Simulation summary

crystal	symmetry	case	functional	remark	highest zone-center phonon frequency [cm-1]	experiment
ZrNbSe4	P-3m1	-	GFN1-xTB (tight binding)	doubtful: it relaxed to a cell whose proportions differ from the given one's by over 8%; without LO-TO splitting	241	-
tetragonal VTaO5	I4mm	fixed TaNbO5 cell	PBEsol	without LO-TO splitting	852	-
orthorhombic SnSiO4	Cmmm	-	r2SCAN	without LO-TO splitting	858	-
orthorhombic GaLiBr4	Cmmm	-	PBE+D3(BJ)	without LO-TO splitting	338	-
monoclinic SnGeS2	Cm	-	PET-OMat-S (machine-learned potential)	without LO-TO splitting	240	-
orthorhombic OsTeSe	Pmn21	-	MACE-MPA-0 (machine-learned potential)	without LO-TO splitting	228	-
tetragonal AgLiBaGeSe4	I-4	+1% strain applied along the [001] axis	r2SCAN	without LO-TO splitting	314	-
TiRuNbN3	P3m1	-	PET-OMat-S (machine-learned potential)	without LO-TO splitting	582	-
rhombohedral GaIn4Sb2As3	R3m	-	PET-MAD-S 1.6 (machine-learned potential)	without LO-TO splitting	228	-
double perovskite AgK2SbCl6	-	external pressure of 2 GPa	PET-OMat-S (machine-learned potential)	without LO-TO splitting	298	-
trigonal GaAlCu2O4	P-3m1	-	PBE	without LO-TO splitting	752	-
D022 Al3Nb	-	-	PBEsol	without LO-TO splitting	360	-
L12 Pt3Fe	Pm-3m	-	optB88-vdW	not the ground state; without LO-TO splitting	176	-
beta-Si3N4	-	external pressure of 15 GPa	GFN1-xTB (tight binding)	without LO-TO splitting	941	Si3N4 (P63/m) at ambient pressure: highest zone-centre phonon = 1047 cm⁻¹ (Raman)
rhombohedral ZnCdTe2	R3m	(0001) in-plane biaxial strain of -2.4%	PBE	without LO-TO splitting	167	-
trigonal MoWS3Te	P3m1	-	PBE+D3(BJ)	without LO-TO splitting	429	-
trigonal NaCs2F3	P-3m1	-	PBEsol	without LO-TO splitting	283	-
cubic HgBa	Pm-3m	-	PET-OMat-S (machine-learned potential)	without LO-TO splitting	63	-
NbTiMo2	Fm-3m	-	PET-MAD-S 1.6 (machine-learned potential)	without LO-TO splitting	247	-
wurtzite InN	P63mc	+1.5% biaxial strain in the (0001) plane	PBEsol	without LO-TO splitting	547	InN (F-43m): highest zone-centre phonon = 457 cm⁻¹ (film, Raman scattering)
BiSnSbTe4	-	two-dimensional (2D) nanosheet	PET-OMAD-S (machine-learned potential)	without LO-TO splitting	160	-
cubic Al2CoRu	Fm-3m	-2.4% strain applied along the [111] axis	r2SCAN	without LO-TO splitting	387	-
trigonal LuYO3	P3m1	-	SevenNet-l3i5 (machine-learned potential)	without LO-TO splitting	502	-
rock-salt LiBr	-	-	PBE+D3(BJ)	without LO-TO splitting	190	LiBr (Fm-3m): highest zone-centre phonon = 171 cm⁻¹ (film, 295 K, far-infrared transmission minimum)